CdTi3N2(10-12) (space group P63/mmc); DFT (r2SCAN); E_vac − EF 3.48 eV
tetragonal Fe2B (space group I4/mcm); r²SCAN+DMFT at 600 K with a fixed double counting; relative change in ρ at one-tenth of the assumed scattering rate 18 %; paramagnetic-state electron thermal conductivity at 600 K from dynamical mean-field theory 19.3 W m-1 K-1
Dy2Sc (space group P63/mmc); r²SCAN, with independent particles; k (film, λ = 365 nm) 2.69; thin-film refractive index (n) at λ = 365 nm 1.68
Ca3CdO4 (space group Pmmn); hybrid DFT (HSE06); calculated VBM–CBM gap 3.18 eV
Cu2HgSnTe4 (space group I-42m); DFT (r2SCAN); αV/3 at 300 K (r2SCAN, full QHA) 11.4 10⁻⁶/K; proportion of the positive part of the thermal expansion coefficient α at 300 K cancelled by phonons with Grüneisen parameter γ < 0, from the r2SCAN functional 11 %; isentropic pressure derivative of temperature (∂T/∂p)_S at 300 K (r2SCAN meta-GGA) 7.18 K/GPa
Li7Nb8O24 (space group P1); DFT (r2SCAN) (remark: the magnetic order is undecided); net magnetic moment μ 0.03 Bohr magnetons per atom
Zn2SiTe4 (space group Pnma), temperature: 300, grain: 20; DFT (r2SCAN); c-axis κ_lat at 300 K from first-principles Boltzmann transport (r²SCAN) 1.90 W m-1 K-1
gamma-indium sulphide; r²SCAN+rVV10 for the defects, against the other code's G0W0 band edges; n-type pinning energy below the G0W0 conduction band minimum -0.40 eV
Cu2ZnSiTe2Se2 (space group C2), temperature: 300; Boltzmann equation in r²SCAN; mean phonon thermal conductivity at 300 K calculated with the r2SCAN functional 3.89 W m-1 K-1; smallest principal value of the lattice thermal conductivity tensor at 300 K from the Boltzmann transport equation with r²SCAN 3.27 W m-1 K-1; lattice thermal conductivity anisotropy ratio κ_max/κ_min at 300 K (BTE, r2SCAN) 1.34; average phonon linewidth-to-frequency ratio at 300 K from the Boltzmann transport equation with r2SCAN 2.73 %; relative coherence contribution to the lattice thermal conductivity at 300 K (BTE, r2SCAN) 2.84 %
Sc6Ni5 (space group Immm); DFT (r2SCAN); ρ(300 K) for 8 nm × 8 nm wire (r2SCAN, SOC-corrected where applicable) 27.5 uOhm cm; electron Drude lifetime τD at T = 300 K from r2SCAN, with spin–orbit correction if any 13.6 fs; phonon-limited resistivity at 77 K from the Ziman formula (r2SCAN, including any spin-orbit correction) 4.90 uOhm cm; ħω_p (r2SCAN, incl. any SOC correction) 3.47 eV; (1/ρ)(dρ/dT) of the phonon-limited resistivity at 300 K in r2SCAN with any SOC correction 0.360 % per K; maximum-to-minimum directional resistivity ratio 2.83
HoScO3 (holmium scandium oxide) (space group Pnma), element: O, site: O1; BSE on r²SCAN; BSE core-exciton binding energy of the first O K-edge peak 1.1 eV; X-ray linear dichroism (XLD) at the oxygen K edge 2.03 Mb
perovskite calcium tin oxide; Boltzmann equation in r²SCAN; relative coherence contribution to the lattice thermal conductivity at 300 K (BTE, r2SCAN) 7.86 %; lattice thermal conductivity anisotropy ratio κ_max/κ_min at 300 K (BTE, r2SCAN) 1.07; smallest principal value of the lattice thermal conductivity tensor at 300 K from the Boltzmann transport equation with r²SCAN 6.58 W m-1 K-1; average phonon linewidth-to-frequency ratio at 300 K from the Boltzmann transport equation with r2SCAN 1.96 %; mean phonon thermal conductivity at 300 K calculated with the r2SCAN functional 6.86 W m-1 K-1 [measured: thermal conductivity = 0.0333 W/(cm K) (ceramic, 338.6 K, sample density 5.08 g/cm3, water absorption 0.57%, longitudinal heat flow)]
CsPrMnTe3 (space group Cmcm); r²SCAN+rVV10; shear modulus 12 GPa; Young's modulus 31 GPa
Ba6Bi6O17 (space group Immm); G₀W₀@r²SCAN; band narrowing at EF from r2SCAN to G0W0 -7 %; width of the occupied bands in r²SCAN-based single-shot GW 6.92 eV; G_0W_0(r²SCAN) QP spectral weight Z at the Fermi energy 0.664
Y4Sb3 (space group I-43d), (411) surface; r²SCAN+rVV10; E_surf 1.12 J/m^2
CdBeSi2N4(101) (space group I-4); DFT (r2SCAN) (remark: may be polar); E_surf 2.20 J/m^2
DySnSbO6 (space group P312); hybrid DFT (HSE06); a-axis lattice thermal conductivity at 300 K (BTE, HSE06) 13.41 W m-1 K-1; lattice contribution to the thermal conductivity along b at 300 K (Boltzmann transport, HSE06 hybrid functional) 13.41 W m-1 K-1; lattice part of the thermal conductivity parallel to c at 300 K (Boltzmann transport theory, HSE06 hybrid DFT) 10.05 W m-1 K-1; Λ50 at 300 K (phonon BTE, HSE06) 66.4 nm; isotropic average of κl at 300 K in the absence of isotopic disorder (HSE06 Boltzmann transport calculation) 12.44 W m-1 K-1; fraction of the scattering of heat-carrying phonons arising from four-phonon (4ph) processes in an HSE06 Boltzmann transport calculation at 300 K 3.8 %
Mn2Pd4InSb (space group R-3m); DFT (r2SCAN); calculated VBM–CBM gap 0.00 eV
InGa2AlO6 (space group C2/c), (110) surface; DFT (PBEsol); E_surf 1.03 J/m^2
HgGeTe (space group Imm2); r²SCAN+rVV10; net magnetic moment μ 0.00 Bohr magnetons per atom
BiZn2VO6 (space group P-1); strained cells' levels (r²SCAN, without spin-orbit coupling); electron deformation potential 0.8 eV
ScTi9N10(-121) (space group P-1); DFT (r2SCAN); E_surf 1.48 J/m^2
PtSnS(111) (space group P213); DFT (r2SCAN); E_surf 1.08 J/m^2
Na4MgSi2Se6 (space group C2); hybrid DFT (HSE06); calculated VBM–CBM gap 3.75 eV [measured: band gap = 2.85 eV (UV-vis-NIR diffuse reflectance)]
Mg4ZnSe5 (space group R3m); DD-r²SCANH with spin-orbit coupling; calculated VBM–CBM gap 3.71 eV
Lu2MnTiO6 (space group P21/c); Boltzmann equation in r²SCAN+U (remark: without scattering by spins); lattice thermal conductivity anisotropy κ_max/κ_min at 300 K (r2SCAN+U, BTE) 1.20; κ_lat along the lowest-conductivity axis (T = 300 K, BTE, r²SCAN+U) 2.07 W m-1 K-1; Tr(κph)/3 at 300 K from the phonon Boltzmann equation at the r2SCAN+U level 2.22 W m-1 K-1; average lattice thermal conductivity at 300 K for a grain size of 50 nm (r2SCAN+U) 1.7 W m-1 K-1
SnS2 (tin(IV) sulfide) (space group R-3m); hybrid DFT (HSE06); calculated Eg (direct) 2.50 eV [measured: SnS2 (P-3m1): smallest direct gap = 2.88 eV (optical measurement)]
CuGeF6 (space group P-1); DFT (r2SCAN); phonon mean free path at 50% cumulative lattice thermal conductivity at 300 K (BTE, r2SCAN) 13.1 nm; four-phonon contribution to the total scattering rate of heat-carrying phonons at 300 K (BTE, r2SCAN) 11.6 %
Ca4As2O9 (space group P-3c1); DFT (r2SCAN); net magnetic moment μ 0.00 Bohr magnetons per atom
PtTl2 (space group I4/mcm); the Boltzmann equation for a metal (on r²SCAN's electron-phonon coupling, with PBEsol's spin-orbit correction); electronic mean free path ℓ at T = 300 K from r²SCAN, with any spin–orbit coupling correction included 3.7 nm; phonon-limited electrical resistivity at 300 K (r2SCAN, including any spin-orbit correction) 54.31 uOhm cm; ρ(300 K) for 8 nm × 8 nm wire (r2SCAN, SOC-corrected where applicable) 67.0 uOhm cm; electron mean free time in the Drude model at 300 K 4.46 fs; resistivity along the most resistive direction divided by that along the least resistive (r²SCAN, any spin-orbit correction included) 1.54; ρph(300 K) along the best-conducting direction (r2SCAN, SOC-corrected where applicable) 47.97 uOhm cm
LaOS (space group Cmce); DD-r²SCANH with spin-orbit coupling; DD-r2SCANH minimum direct gap minus fundamental gap 0.58 eV
B2 YIn (space group Pm-3m); DFT (r2SCAN); formation energy per atom -0.60 eV per atom